First-principles data

Formula & Space group & System & Theory & Remark & Result & observed \\
\hline
6R-PbI2 & R-3m & - & r2SCAN+rVV10 & - & volume 42.6 Å³ per atom & volume = 41.84 Å³/atom (diffraction) \\
Sm3NiAlS7 & P63 & - & r2SCAN & - & rms displacement at 298 K (Sm, c) 0.091 Å; rms displacement at 298 K (Sm, perpendicular to c) 0.089 Å; rms displacement at 298 K (Ni, c) 0.095 Å; rms displacement at 298 K (Ni, perpendicular to c) 0.092 Å; rms displacement at 298 K (Al, c) 0.077 Å; rms displacement at 298 K (Al, perpendicular to c) 0.093 Å & - \\
CaZn2Si2O7·H2O & Aea2 & - & r2SCAN & - & elastic constant (C44) 42.1 GPa; elastic constant (C55) 47.9 GPa; elastic constant (C66) 37.2 GPa & - \\
melilite-type Gd$_{2}$Be$_{2}$GeO$_{7}$ & - & T/K = 300 & r2SCAN & - & lattice thermal conductivity (a) 5.6 W/(m K); lattice thermal conductivity (b) 5.6 W/(m K); lattice thermal conductivity (c) 7.0 W/(m K) & - \\
CuZn(SO$_{4}$)$_{2}$ & P2$_{1}$/c & - & r2SCAN & without LO-TO splitting & top optical phonon 1202 cm⁻¹ & - \\
Bi$_{3}$ScS$_{6}$ & P2$_{1}$/m & conduction electrons & HSE06 + SOC & - & Seebeck coefficient at 900 K (doping 1e+18 per cm³) -583 μV/K; Seebeck coefficient at 900 K (doping 1e+19 per cm³) -413 μV/K; Seebeck coefficient at 900 K (doping 1e+20 per cm³) -221 μV/K; Seebeck coefficient at 900 K (doping 1e+21 per cm³) -45 μV/K & - \\
La$_{4}$O$_{4}$Se$_{3}$ & Amm2 & - & r2SCAN & - & powder d 30.8 pm/V; largest d with pump and harmonic polarised alike 55.1 pm/V; Miller ratio 0.135 pm/V & - \\
LiCa2SiN3 & P21/c & electrons & r2SCAN + SOC & - & highest power factor over relaxation time (300 K) 10 ×10¹⁰ W/(m K² s); highest power factor over relaxation time (600 K) 17 ×10¹⁰ W/(m K² s); highest power factor over relaxation time (900 K) 23 ×10¹⁰ W/(m K² s) & - \\